DFT results

crystal & symmetry & observed & method & result \\
\hline
ordered CuSe$_{0.5}$S$_{0.5}$ & I$\bar{4}$2d, no. 122 & - & r²SCAN & formation energy from the elements -0.24 eV per atom \\
double perovskite Ba$_{2}$CdTeO$_{6}$ & - & Ba2CdTeO6 (I4/m): band gap 3.3 eV (powder, diffuse reflectance) & HSE06 & calculated band gap 2.87 eV \\